Computed values

WZ gallium arsenide by MS2 -> theoretical smallest direct gap 0.844 eV [lab value: GaAs (sphalerite, F-43m): band gap = 1.43 eV (at Γ)]
indium oxybromide (space group Pmmn), uniaxial [010] strain of +4.5% by GW (G0W0 from PBE) -> theoretical smallest direct gap 3.529 eV
ordered Sn0.5Si0.5O2 (space group P-6m2) by HSE -> theoretical smallest direct gap 4.432 eV
BaGeCl4 (space group P4/nmm) by HSE06@PBE -> theoretical smallest direct gap 3.965 eV
chalcopyrite zinc silicon arsenide, -3% biaxial strain in (100), no Poisson relaxation by PBEsol+U -> theoretical smallest direct gap 0.801 eV [lab value: unstrained ZnSiAs2 (I-42d): smallest direct gap = 2.13 eV (300 K, A transition, electroreflectance)]
cubic HfO2 (space group Fm-3m) by r2SCAN+rVV10 -> theoretical smallest direct gap 4.345 eV [lab value: HfO2 (phase not stated): smallest direct gap = 5.9 eV]
SnSi6C7 (space group R3m) by r²SCAN -> theoretical smallest direct gap 2.533 eV
InNbC2 (space group P6_3mc), fixed InVC2 cell by HSE -> theoretical smallest direct gap 1.929 eV
CuPt-ordered GaAs0.5Sb0.5 (space group R3m), uniaxial [0001] strain of -3% by LAK -> theoretical smallest direct gap 0.149 eV [lab value: unstrained GaAs0.5Sb0.5 (alloy, F-43m): band gap = 0.81 eV]
antimony oxybromide (space group Pnma) by HSE06@PBE -> theoretical smallest direct gap 3.339 eV
Mg4ZnCdO6 (space group Pm), +1% biaxial strain in (001), no Poisson relaxation by mBJ -> theoretical smallest direct gap 4.225 eV
ordered Ga0.75Al0.25N (space group P3m1), +0.5% equibiaxial strain in (10-10) by GW (G0W0 from PBE) -> theoretical smallest direct gap 3.503 eV [lab value: Ga0.75Al0.25N (alloy, P63mc): band gap = 3.95 eV (film, 106 nm, 300 K, spectroscopic ellipsometry)]